{"formula": "Heusler SnAg2Li", "sg": "Fm-3m, no. 225", "experiment": "volume = 17.90 Å³/atom (293 K, diffraction)", "xc": "revTPSS", "cell volume per atom [Å³ per atom]": 17.5}
{"formula": "orthorhombic ordered Sc0.75Ga0.25N", "sg": "Fmmm, no. 69", "xc": "r2SCAN", "E_f [eV/atom]": -1.64}
{"formula": "hexagonal AlBiSc2O6", "sg": "P-6m2, no. 187", "xc": "MACE-MPA-0+D3(BJ) (machine-learned potential)", "cell volume per atom [Å³ per atom]": 13.0}
{"formula": "trigonal In4TeSe2S", "sg": "P3m1, no. 156", "case": "ordering with P3m1 symmetry, 12% of pairs unlike", "xc": "PET-MAD-S 1.6 (machine-learned potential)", "remark": "doubtful: it includes the strain energy of another functional's geometry", "total energy with respect to the P3m1 configuration with 25% unlike-atom pairs [meV per atom]": -1.578}
{"formula": "MoReC2Te2", "sg": "P2/m", "case": "on the lattice of MoReC2Se2", "xc": "r2SCAN+rVV10", "N(E) within ~0.2 eV of E_F [states/eV per atom]": 0.315}
{"formula": "trigonal Ga3AlAg4O8", "sg": "P-3m1, no. 164", "xc": "MACE-MPA-0 (machine-learned potential)", "remark": "without LO-TO splitting", "highest optical phonon frequency at Γ [cm-1]": 648}
{"formula": "monoclinic GaInO3", "sg": "Cm, no. 8", "xc": "PBE", "lattice parameter a [angstrom]": 12.53, "cell parameter along the b axis [angstrom]": 3.226, "cell length c [angstrom]": 6.445, "mass per unit volume [g/cm^3]": 6.162, "average nearest-neighbor distance ⟨d_NN⟩ [angstrom]": 1.977, "cell angle beta (conventional cell) [°]": 105.8}
{"formula": "trigonal Ti3Sr2BaO9", "sg": "P-3m1, no. 164", "case": "(0001) biaxial strain, ε = -0.5%", "xc": "SevenNet-0 (machine-learned potential)", "strain energy [meV per atom]": 0.649, "half-trace of the in-plane stress tensor (compression negative) [GPa]": -1.678}